{"formula": "tetragonal perovskite barium titanium oxide", "case": "+1.5% isotropic strain within the (001) plane", "xc": "HSE06", "computed minimum direct band gap [eV]": 3.624, "expt.": "unstrained BaTiO3 (tetragonal, P4mm): smallest direct gap 3.05 eV (single crystal, 298 K, from k^2 extrapolation, optical absorption edge)"}
{"formula": "InAl3N4", "sg": "P3m1", "case": "-2.4% uniaxial strain along [0001]", "xc": "LAK", "computed minimum direct band gap [eV]": 2.353}
{"formula": "langasite-type Ba3Ga3Si2NbO14", "xc": "PBEsol", "computed minimum direct band gap [eV]": 3.670}
{"formula": "h-boron nitride", "case": "+1% isotropic strain within the (0001) plane", "xc": "HSE06@PBE", "computed minimum direct band gap [eV]": 4.760, "expt.": "BN (hexagonal (h-BN), P63/mmc): smallest direct gap 6.4 eV (film, 300 K, photocurrent spectroscopy)"}
{"formula": "Sn2ZrGeO8", "sg": "No. 35", "xc": "GW (G0W0 from PBEsol)", "computed minimum direct band gap [eV]": 3.529}
{"formula": "BC8 carbon", "case": "-1.2% isotropic strain within the (110) plane", "xc": "LDA", "computed minimum direct band gap [eV]": 2.417, "expt.": "unstrained C (diamond, Fd-3m): smallest direct gap 7.3 eV"}
{"formula": "aluminium oxide (Al2O3)", "sg": "No. 12", "case": "keeping the Ga2O3 lattice", "xc": "HSEsol", "computed minimum direct band gap [eV]": 5.235, "expt.": "unstrained Al2O3 (hR10, R-3c): band gap 8.7 eV (ceramic, >99% purity)"}
{"formula": "In3GaAl3As7", "sg": "R3m", "xc": "PBEsol", "remark": "doubtful: the gap is so narrow that the bands may be crossed or inverted", "computed minimum direct band gap [eV]": 0.103}
{"formula": "ordered AlP0.5Sb0.5", "sg": "No. 160", "case": "-1% isotropic strain within the (0001) plane", "xc": "HSE06@PBE", "computed minimum direct band gap [eV]": 1.090}
{"formula": "ordered Ga0.75Al0.25As", "sg": "No. 115", "case": "+1% isotropic strain within the (001) plane", "xc": "GW (G0W0 from PBE)", "computed minimum direct band gap [eV]": 1.291, "expt.": "Ga0.75Al0.25As (alloy, F-43m): band gap 1.81 eV (film, 300 K, direct, reflectivity)"}
{"formula": "willemite-II Si3N4", "sg": "I-43d", "case": "at 3 GPa", "xc": "PBE", "computed minimum direct band gap [eV]": 4.334, "expt.": "Si3N4 (Fd-3m) at ambient pressure: band gap 5.05 eV"}
{"formula": "tetragonal zirconium oxide", "case": "-0.8% axial strain in the [100] direction", "xc": "GW (G0W0 from LDA)", "computed minimum direct band gap [eV]": 5.853, "expt.": "ZrO2 (tetragonal, P42/nmc): smallest direct gap 5.87 eV (film, nanostructure, 5 nm layers in Al2O3 nanolaminate, Al2O3 absorption subtracted, optical transmission and reflection)"}
{"formula": "AlLiK8P4", "sg": "No. 12", "case": "+0.5% isotropic strain within the (010) plane", "xc": "PBE", "remark": "doubtful: the gap is so narrow that the bands may be crossed or inverted", "computed minimum direct band gap [eV]": 0.033}
{"formula": "HfZrO4", "sg": "P-4m2", "case": "+2.4% uniaxial strain along [001], other dimensions held", "xc": "PW91", "computed minimum direct band gap [eV]": 4.417}
{"formula": "WO3", "sg": "P4/nmm", "xc": "rSCAN", "computed minimum direct band gap [eV]": 0.906, "expt.": "WO3 (P21/c): smallest direct gap 3.5 eV (direct optical gap, photoelectrochemical)"}
{"formula": "4H-SnSe2", "sg": "P63mc", "xc": "HSEsol", "computed minimum direct band gap [eV]": 1.087, "expt.": "SnSe2 (P-3m1): smallest direct gap 1.62 eV (optical measurement)"}